Calculations on niobium at the tantalum position (Nb_Ta) (11-fold site) in Co3TaTi2 (space group Cm) (16.7% Nb doping) with DFT-PBEsol yield a DOS near EF (about ±0.4 eV) of 1.005 states/eV per atom.
Calculations on sulfur (S) (space group P3_121) with PBE+D3(BJ) (remark: doubtful) yield a unit cell dimension a of 4.327 Å.
With PET-MAD-S 1.6 (machine-learned potential), we obtain for Pt3Sr2BaSb3 (space group R32) an incompressibility of 64 GPa.
Calculations on zinc-blende InSb (space group F-43m) with PET-MAD-S 1.6 (machine-learned potential) yield a G_Hill of 21.37 GPa, a Hill-averaged Young's modulus of 55.27 GPa, a second-order elastic constant C11 of 62.62 GPa, a second-order elastic constant C12 of 35.40 GPa, a second-order elastic constant C44 of 28.92 GPa and a Hill-averaged Poisson ratio of 0.293. Experiment gives it a shear modulus of 22.1 GPa (isotropic average of measured elastic constants), a Young's modulus of 61.9 GPa (zincblende, isotropic polycrystal average), a C11 of 69.18 GPa (zinc blende), a C12 of 36.7 GPa (ZnS type, single crystal, adiabatic), a C44 of 30.2 GPa (cubic, single crystal, 298 K) and a Poisson's ratio of 0.298 (isotropic average of measured elastic constants).
With DFT-PBE, we obtain for the neutral carbon vacancy (Vac_C) in VTiCN (space group R3m) (28 atoms per supercell) an average displacement of first-nearest-neighbor atoms away from the defect site of 0.146 Å and a largest displacement of a host atom of 0.168 Å.
Calculations on the neutral oxygen vacancy (V_O) (site 2 of 6) in Zn2MgO3 (space group Cm) (36-atom supercell, elemental reference states) with DFT-PBE yield an E_f of 4.15 eV.
Calculations on the (010) surface plane of α-vanadium pentoxide (film thickness 17.4 Å) with DFT-r2SCAN yield an ionization energy of 6.90 eV.
With DFT-PBEsol, we obtain for aluminum at the indium position (Al_In) in InBP2 (space group R3m) (1 out of 7) a DOS near EF (about ±0.4 eV) of 0.101 states/eV per atom.
Calculations on a freestanding sheet of ordered InSe0.5S0.5 (space group Pm) (1 monolayer) with r²SCAN+D3(BJ) yield a mean NN distance of 2.555 Å, a vertical height h between the lowest and highest atoms of 5.422 Å, a unit cell dimension a of 3.941 Å and a cell length b of 6.814 Å.
With PET-OMAD-S (machine-learned potential), we obtain for AuAg4Sr (space group P-6m2) a G_Hill of 30.43 GPa, a Hill-averaged Young's modulus of 80.95 GPa, a highest zone-center phonon frequency of the computed cell of 199.7 cm-1, a ΔH_mix relative to SrAg5 (P6/mmm) and SrAu5 (P6/mmm) of -26.09 meV/atom, a Hill-averaged Poisson ratio of 0.330 and a longitudinal sound speed in the polycrystalline material of 3.542 km s⁻¹.
With DFT-PBE, we obtain for Al3GaIn2P6 (space group Cm) (remark: doubtful) an electron band mass of 0.33 m_0.
With DFT-PBE, we obtain for phosphorus at the oxygen position (P_O) in In2CO (space group R3m) (1 out of 7) a DOS near EF (about ±0.4 eV) of 0.174 states/eV per atom.
With r²SCAN+rVV10, we obtain for ordered Hf0.5Ti0.5Ge (space group Amm2) a DOS near EF (about ±0.2 eV) of 0.385 states/eV per atom and an average Fermi velocity of 4.289 10⁵ m/s.
Calculations on the (11-20) surface plane of ordered Mg0.5Zn0.5O (space group R3m) (film thickness 4.9 Å) with DFT-PBEsol yield a computed lowest direct band-gap energy E_dir of 2.248 eV. In the lab, Mg0.5Zn0.5O (alloy, P63mc) shows a band gap of 4.5 eV (film).
Calculations on the (010) surface plane of ordered Ga0.5Al0.5As0.5P0.5 (space group Cm) (film thickness 5.9 Å) with DFT-r2SCAN yield a computed bandgap energy of 0.70 eV.
With PET-OMAD-S+D3(BJ) (machine-learned potential), we obtain for ordered GaTe0.375Se0.375S0.25 (space group Pm) a ΔHf of -0.44 eV/atom.
Calculations on the (010) surface plane of ordered Al0.25Ga0.75As (space group Cm) (film thickness 9.9 Å) with DFT (LDA) yield an E_vac − E_CBM of 4.15 eV.
Calculations on the (10-10) surface plane of wurtzite Si0.5Ge0.5 (H-passivated thin film, t = 16.9 Å) with AM05 yield an ionization energy of 4.15 eV.
With DFT-PBEsol, we obtain for the (101) surface of Sc2BiO4Br (space group P4/mmm) (7.2 Å film) an E_vac − E_CBM of 2.60 eV.
Calculations on WN (space group P63/mmc) with DFT-PBE yield a DOS near EF (about ±0.4 eV) of 0.341 states/eV per atom.
Calculations on the (110) surface plane of silicon-I (H-passivated thin film, t = 5.8 Å) with rev-vdW-DF2 yield a computed lowest direct band-gap energy E_dir of 1.517 eV. As measured, bulk Si (Fd-3m) has a smallest direct gap of 3.4 eV (300 K).
Calculations on scheelite-type strontium tungstate with DFT-PBEsol yield a cell volume per atom of 14.4 A^3/atom.
With MACE-MPA-0 (machine-learned potential), we obtain for ordered Mg0.25Cd0.75O (space group Cmc2_1) a ΔHf of -1.54 eV/atom.
Calculations on the (110) surface plane of Cr2Nb2CN (space group P4mm) (film thickness 8.6 Å) with DFT-PBEsol yield a γ_surf of 2.15 J/m^2.